1. 1T-TiSe2, sheet, 2-layer: DFT-PBE workfunction 5.36 eV
2. ScGa2N3 (P63mc, hexagonal), substitutional arsenic on the nitrogen site (next to 3 Ga and 1 Sc), 1-in-24 replacement: HSE06+D3(BJ) theoretical maximum bandgap in the neighbourhood of the Fermi energy 1.724 eV, theoretical HOMO-LUMO gap 1.724 eV
3. Si7Ge (P-43m, cubic): PBE0 theoretical bandgap energy 1.67 eV
4. BaCaH4Ge2O8 (I-4): WC conduction-band effective mass 0.42 mₑ
5. Ge2Si3C3Sn2 (P3m1, trigonal), substitutional phosphorus on the carbon site (site 1 of 3), 1-in-9 replacement: DFT-PBE D(E) averaged from about 0.4 eV below to about 0.4 eV above EF 0.124 states/eV per atom
6. SnPb2SSe2 (P3m1, trigonal): PW91 (remark: doubtful: it includes the strain energy of another functional's geometry) formation energy -0.52 eV/atom
7. monoclinic Nb6C5, (110) surface, slab thickness = 9.0 Å: PET-OMAD-S (machine-learned potential) surface energy 2.80 J/m²
8. LiCaN (Pnma), neutral Ca vacancy, 24-atom cell, from the pure elements: PET-OMat-S (machine-learned potential) formation enthalpy 4.10 eV
9. BiNaO2 (C2/c, monoclinic): DFT-PBE cell length a 7.352 angstrom, b-axis lattice constant 7.307 angstrom, c-axis length 5.982 angstrom, theoretical density 6.818 g/cm^3, mean nearest-neighbour (NN) spacing 2.219 angstrom, cell angle beta (conventional cell) 126.9 degrees [measured: a = 7.392, b = 7.255, c = 5.882 Å (diffraction, on the paper's own axes)]
10. In3GaSe3S (P3m1), Te substituting for S, 1 in 4: PBE+D3(BJ) substitutional energy 0.78 eV
11. orthorhombic LaScO3 (Pnma), (100) surface, 8.7 Å film: MACE-MPA-0 (machine-learned potential) surface energy 1.04 J/m²
12. Hf4CN3 (Pm-3m, cubic), neutral nitrogen antisite on the carbon site, supercell size: 32 atoms: DFT (r2SCAN) D(E) averaged from about 0.4 eV below to about 0.4 eV above EF 0.272 states/eV per atom